DFT results

Crystal, Space group, System, Functional, Remark, Result, experiment
intermetallic Mn2CoAu, "P4/mmm, No. 123", -, CHGNet 0.3.0 (machine-learned potential), not the ground state, volume 14.1 Å³/atom, -
MoSiC2, "P3m1, No. 156", +2.4% biaxial strain in the (0001) plane, LDA, -, density of states within about 0.2 eV of the Fermi level 0.321 states/eV per atom; mean Fermi velocity 3.281 10⁵ m/s, -
GePbC2, P-6m2, -, rVV10, -, lowest optical phonon at the zone centre (negative if imaginary) -264.4 cm⁻¹, -
intermetallic LaBe, "Pm-3m, No. 221", -, PET-OMAD-S (machine-learned potential), without LO-TO splitting, top optical phonon 292 cm-1, -
rhombohedral AlLaO3, R-3c, -, PBEsol, -, calculated band gap 3.95 eV, band gap 5.6 eV (perovskite)
wurtzite CuCl, P63mc, +1% uniaxial strain along [1-100], PBE+D3(BJ), -, volume 19.4 Å³/atom, unstrained CuCl (P63mc): volume 21.25 Å³/atom (diffraction)
SnSb2Te4, -, "isolated sheet, +3% biaxial strain in its plane", LDA, -, electron affinity 4.89 eV, -
scandium copper indium oxide ScCu3In2O6, "C2/m, No. 12", +1.2% biaxial strain in the (001) plane, PBEsol, -, longest distance from Cu to its first shell of neighbours 1.824 Å; strain normal to the (001) plane -0.767 %, -